Experimentally, Sc2Si2O7 (C2/m) has a volume of 11.47 Å³/atom (diffraction). CHGNet 0.3.0 (machine-learned potential) gives thortveitite (Sc2Si2O7) [C2/m] a volume of 12 Å³/atom.
PBE predicts that zinc-blende WC has a density of states within about 0.2 eV of the Fermi level of 0.515 states/eV per atom and a mean Fermi velocity of 4.469 10⁵ m/s.
rVV10 gives trigonal SnPBr [P3m1] (at 2 GPa) (remark: doubtful: the gap is so narrow that the bands may be crossed or inverted) a theoretical smallest direct gap of 0.978 eV.
MACE-MPA-0 (machine-learned potential) predicts that rhombohedral Zr2Fe2AsI [R3m] has a bulk modulus of 139 GPa.
HSE06 predicts that orthorhombic In4Al2P5As [Pmm2] (on the lattice of Ga4Al2P5As) has a theoretical smallest direct gap of 2.142 eV.
PET-OMat-S (machine-learned potential) predicts that monoclinic PbSi5C2Ge4 [Cm] has a bulk modulus of 82 GPa.
PBE gives monoclinic CoNiAl [Cm] (+2% biaxial strain in the (001) plane) a net magnetic moment of 0.3 μB/atom.
PW91 predicts that hexagonal WP [P6_3/mmc] has a density of states within about 0.2 eV of the Fermi level of 0.393 states/eV per atom, a mean Fermi velocity of 6.551 10⁵ m/s and an energy relative to the WC type structure of 67.18 meV/atom.
LAK predicts that Sn2HfTiO6 [Amm2] (+1.2% uniaxial strain along [001]) has a theoretical smallest direct gap of 2.369 eV.
MS2 gives WTiSe2Te2 [P-6m2] a density of states within about 0.2 eV of the Fermi level of 0.425 states/eV per atom.
PBE+rVV10L predicts that tetragonal CuInSn2P4 [I-4] (+2.4% uniaxial strain along [001], other dimensions held) (remark: doubtful: the gap is so narrow that the bands may be crossed or inverted) has a theoretical band gap of 0.1 eV.
r2SCAN predicts that RbFeZr2O6 [Amm2] (remark: not the ground state) has a hole mass (harmonic mean over directions) of 1.846 m_e and a largest spin moment on one atom of 3.670 μB.